First-principles data

Calculations on the (110) surface of Fe2CoNi [Pmmm] (4.0 Å film) with EAM (force field) (remark: doubtful: the cell's symmetry or starting geometry may have kept it from a lower structure) yield a surface energy γ of 1.65 J/m^2.

With PBEsol, we obtain for Sn4SeS3 [Pm-3m] a crystallographic density Dx of 5.554 g/cm3, a mean nearest-neighbour (NN) spacing of 2.896 Å, a lattice parameter along the a axis of 5.792 Å, a mean bond length at the Se site for 6-fold coordination of 2.896 Å and a mean bond length at the S site for 6-fold coordination of 2.896 Å.

With PBEsol+D3(BJ), we obtain for the neutral V(O) defect (site 2 of 3) in Zn3Mg2O5 [Imm2] (30-atom supercell, referenced to the pure elements) (remark: doubtful: it includes the strain energy of another functional's geometry) a ΔEf of 5.05 eV.

Calculations on NbTaZr2N4 [Pmm2] with r²SCAN yield an electronic density of states near the Fermi level (within about 0.4 eV) of 0.331 states/eV per atom.

Calculations on the neutral V(Si) defect in TiSiC2 [P3m1] (calculated in a cell of 36 atoms) with HSE06 yield a calculated maximum bandgap in the neighbourhood of the Fermi energy of 0.717 eV and a calculated highest occupied to lowest unoccupied eigenvalue gap of 0.352 eV.

Calculations on the (110) surface of zinc-blende CdSe [F-43m] (8.6 Å film) with PBE yield an E_vac − E_VBM of 5.76 eV. Experiment gives CdSe (phase not stated) an ionisation energy of 6.62 eV (single crystal, (110) face, 1x1 surface).

Calculations on NbTaLiNaO6 [R3] with revPBE yield an electron effective mass m* of 1.39 m_e.

Calculations on Mg2RbCsCl6 [P-6m2] with PBE+D3(BJ) yield a ΔHf of -2.09 eV per atom.

Calculations on Nb substituting for W in W2Ni3Si [P63/mmc] (25% Nb) with PBEsol yield an electronic density of states near the Fermi level (within about 0.4 eV) of 1.029 states/eV per atom.

Calculations on KAuCl4 [P21/c] with PET-OMat-S (machine-learned potential) yield a ΔHf of -1.13 eV per atom. As measured, it has a formation enthalpy of -609 kJ/mol (isoperibol solution calorimetry).

With PBEsol, we obtain for NbTa2Hf2CN4 [Cm] an electronic density of states near the Fermi level (within about 0.4 eV) of 0.332 states/eV per atom.

Calculations on Ga16Ni7Ti6 [Fm-3m] with PBEsol yield an electronic density of states near the Fermi level (within about 0.4 eV) of 0.435 states/eV per atom.

Calculations on WMo3O8 [P-6m2] with PBE+D3(BJ) (remark: doubtful: the cell and its end members may not have kept one structure) yield an excess enthalpy over a mechanical mixture of P63/mmc WO2 and P63/mmc MoO2 of 0.271 meV per atom.

With PBEsol, we obtain for W3Ge2Si4(001) [C2/m] (t_film = 13.5 Å) an E_vac − EF of 4.16 eV.

Calculations on a two-dimensional (2D) nanosheet of FeOCl [Pmmn] (2L) with rVV10 (remark: not the ground state) yield an energy of cleavage of 0.31 J/m^2.

With PBE, we obtain for Sb2SeTe2 [Cm] a lattice parameter along the a axis of 21.23 Å, a length of lattice vector b of 4.241 Å, a lattice parameter c of 7.324 Å, a crystallographic density Dx of 5.857 g/cm3, a mean nearest-neighbour (NN) spacing of 2.959 Å and a conventional-cell β of 96.63 °.

With PBE+D3(BJ), we obtain for Sb8S6Te5Se [Pm] an electron effective mass m* of 0.25 m_e.

Calculations on InZr2N3 [Immm] with MACE-MPA-0 (machine-learned potential) yield a Hill shear modulus of 76.43 GPa, a Young's modulus (Voigt–Reuss–Hill average) of 203.3 GPa, a highest Γ-point phonon frequency of the simulation cell of 402.4 cm^-1, an excess enthalpy over a mechanical mixture of Fm-3m ZrN and Fm-3m InN of 131.5 meV per atom, a ν_VRH of 0.330 and a longitudinal sound velocity vl (polycrystalline) of 6.334 km/s.

Calculations on L12 CuAu3(111) (t_film = 11.5 Å) with r²SCAN (remark: doubtful) yield an electronic density of states near the Fermi level (within about 0.2 eV) of 0.410 states/eV per atom.

Calculations on the (0001) surface of corundum-type In2O3 [R-3c] (9.7 Å film) with HSE06@PBE yield a calculated min. direct gap of 2.801 eV. Measurements on bulk In2O3 (cubic, Ia-3) find a band gap of 2.8 eV.

With MEAM (force field), we obtain for fct PtFe(110) (t_film = 11.4 Å) a surface energy γ of 2.76 J/m^2.

Calculations on Li3Na5O4 [P-43m] with PBEsol yield an electron effective mass m* of 0.40 m_e.

With PET-MAD-S 1.6 (machine-learned potential), we obtain for NiLiO6I(11-20) [P312] (t_film = 5.0 Å) a surface energy γ of 1.45 J/m^2.

With PBE, we obtain for a neutral Al vacancy (site 4 of 4) in Al4HfZrC5 [R3m] (33-atom cell) an average outward movement of the atoms coordinating the defect site of 0.141 Å and a max. displacement of host atoms of 0.147 Å.